Q: What does r2SCAN give for zinc blende AlN doped with 45.8% Sc on the cation sites (zero stress, one Al26Sc22N48 special quasirandom structure (SQS))?
A: The a is 4.600 angstrom.

Q: What does PBEsol give for zinc blende Al0.83Sc0.17N with La on 8.33% of the cation sites (stress-free, one quasi-random Al36Sc8La4N48 cell) (remark: not checked against measurements)?
A: The a is 4.546 angstrom.

Q: What does PBEsol give for layered hexagonal (held flat) GaN with Ge on 12.5% of the cation sites and compensating vacancies on 4.17% of the cation sites (stress-free, one quasi-random Ga40Ge6N48 cell) (remark: not checked against measurements)?
A: The a is 3.296 angstrom and the c lattice parameter is 4.709 angstrom.

Q: What does RPBE give for D022 TaPd3 (I4/mmm)?
A: The lattice constant a is 3.9539 angstrom and the unit-cell parameter c is 8.1225 angstrom.
Experiment gives it a = 3.88, c = 7.978 Å (diffraction).

Q: What does PBEsol give for Gd-substituted Al0.75Sc0.25N in the layered hexagonal phase, kept flat, with Gd at 16.7% cation-site occupancy (zero stress, one Al28Sc12Gd8N48 special quasirandom structure (SQS)) (remark: not checked against measurements)?
A: The a is 3.521 angstrom and the c lattice parameter is 4.453 angstrom.

Task: estimate the r2SCAN result for zinc blende GaN co-doped with 12.5% Ca and 12.5% Ti on the cation sites (zero stress, one Ga36Ca6Ti6N48 special quasirandom structure (SQS)) (remark: not checked against measurements).
Answer: a 4.602 angstrom

Q: What does r²SCAN+rVV10 give for GaN (wurtzite), Ca content 33.3% and Ta content 16.7% of cation sites (zero stress, one Ga24Ca16Ta8N48 special quasirandom structure (SQS)) (remark: not checked against measurements)?
A: The a is 3.464 angstrom and the c lattice parameter is 5.309 angstrom.

Q: What does PBEsol give for zinc blende Ga0.75Sc0.25N with Gd on 12.5% of the cation sites (stress-free, one quasi-random Ga30Sc12Gd6N48 cell) (remark: not checked against measurements)?
A: The a is 4.681 angstrom.